Calculated properties

At the r2SCAN+U level, Y2Mn6O9 in C2/m shows a mean atomic volume of 12.7 Å³ per atom.
At the DFT (r2SCAN) level, EuRhSn2 in Cmcm shows a bulk modulus of 69 GPa.
According to DFT-PBEsol, AcAuN in C2/m (compare: mixture) has a V_0 (PBEsol) of 21.52 Å³ per atom and a PBEsol formation energy of -0.752 eV/atom.
As measured, Ni3Se4 (Fd-3m) has a density of 6.65 g/cm³ (trüstedtite). At the DFT (r2SCAN) level, spinel trinickel tetraselenide shows a crystal density of 6.64 g/cm³, a ΔE vs. competing phases of -30 meV/atom, an E_coh of 3.81 eV/atom and a N(E_F) of 0.51 per eV per atom.
At the G0W0 with the Bethe-Salpeter equation (from r2SCAN) level, Rb2WO4 (rubidium tungstate) in C2/m (remark: estimated for the indirect exciton, with the direct one at 5.74 eV) shows a calculated optical energy gap from BSE on top of G0W0 of 5.57 eV.
At the r2SCAN+rVV10 level, LiBi2SbO6 in R3 shows an enthalpy of formation of -1.61 eV/atom.
According to PBEsol+DMFT at 600 K with a fixed double counting, paramagnetic, VCrAs2 in Pmn21 (double counting: fixed, kelvin: 600) has a band gap of the paramagnetic state from DMFT of 0.0 eV, a DMFT mass enhancement 1/Z of 1.6, a γ_DMFT per f.u. of 12.0 mJ/(mol K²), a maximum persistent local moment μ_loc (one Cartesian component, paramagnetic DMFT) of 0.7 μ_B and a largest DMFT instantaneous on-site magnetic moment (z component) of 2.14 μ_B.
At the DFT (r2SCAN) level, ZrH (zirconium monohydride) in Pnma shows a calculated VBM–CBM gap of 0.00 eV.
According to r2SCAN+rVV10, Na2CuBP2 in Ibam has a mean atomic volume of 15.5 Å³ per atom.
According to DFT (r2SCAN), Li4Mn3O7 in P1 has a calculated VBM–CBM gap of 0.45 eV.
At the DFT-PBE level, NaReO4 in P6222 shows a calculated direct band gap of 4.24 eV.
According to DFT (r2SCAN), VCoB in Cmcm has a largest atom-resolved magnetic moment of 1.74 μ_B, a magnetisation μ_0M of 0.70 T, a magnitude of the spin polarization at the Fermi level of 15 % and an energy of the lowest non-ferromagnetic order relative to the ferromagnetic state of 4.9 meV per magnetic atom.
At the DFT (r2SCAN) level, MgTiNi2Bi2 in P-4m2 shows an enthalpy of formation of -0.32 eV/atom.
According to DFT (r2SCAN), Cs2MgPdBr6 in Fm-3m has a total magnetic moment per atom of 0.00 μB per atom.
At the r2SCAN+U level, RaVF6 in R-3m (remark: the magnetic order is undecided) shows a total magnetic moment per atom of 0.12 μB per atom.
At the hybrid DFT (HSE06) level, CsClO4 (cesium perchlorate) in Cmcm shows a calculated direct band gap of 7.73 eV.
According to r2SCAN+rVV10, AgYTe2 in P3m1 has an enthalpy of formation of -1.05 eV/atom.
At the DFT-PBE level, ThHf2O6 in P42/mnm shows a crystal density of 8.85 g/cm³, a ΔE vs. competing phases of 113 meV/atom and an E_coh of 7.70 eV/atom.
According to r2SCANh, ordered K0.5Na0.5NO3 in Pc has a mean atomic volume of 13.9 Å³ per atom.
According to DFT (r2SCAN), CaFe(CO3)2 in R-3 has a total magnetic moment per atom of 0.00 μB per atom.
According to DFT (r2SCAN), Cs2Rb7Br9 in Amm2 has an enthalpy of formation of -1.94 eV/atom.
At the r2SCAN+rVV10 level, double perovskite La2FeCrO6 in P21/c shows a total magnetic moment per atom of 0.20 μB per atom.
At the DFT (r2SCAN) level, AuBe2N in P3m1 shows a total magnetic moment per atom of 0.00 μB per atom.
According to r2SCAN+U+rVV10, ordered MnI1.5Cl0.5 in C2 has a calculated VBM–CBM gap of 3.53 eV.
According to r2SCAN+U, MnFe2Sb2O10 in C2 has a mean atomic volume of 10.7 Å³ per atom.
At the DFT (r2SCAN) level, BiCu3Ir4O12 in Im-3 shows a mean atomic volume of 10.6 Å³ per atom.
According to DFT (r2SCAN), RbSrCd4 in Pmma has a mean atomic volume of 31.2 Å³ per atom.
Experimentally, Cs2O (R-3m) has a formation enthalpy of -345.9 kJ/mol (298 K, thermochemical tables). According to r2SCAN+rVV10, Cs2O (caesium oxide) in P21/c has an enthalpy of formation of -1.16 eV/atom.
According to r2SCAN+rVV10, Mg2ScCl7 in C2/m has a total magnetic moment per atom of 0.00 μB per atom.
When GaPO4 (P3121) is measured, the band gap is 7.1 eV. At the DFT-PBE level, GaPO4 (gallium phosphate) in C2221 shows a calculated direct band gap of 4.42 eV.
At the r2SCAN+rVV10 level, RbRuCl6 in R-3 shows a total magnetic moment per atom of 0.00 μB per atom.
In experiments on AlBO3 (R-3c), the volume is 7.91 Å³/atom (diffraction). According to hybrid DFT (HSE06), AlBO3 (aluminum orthoborate) in C2/c has a mean atomic volume of 7.5 Å³ per atom.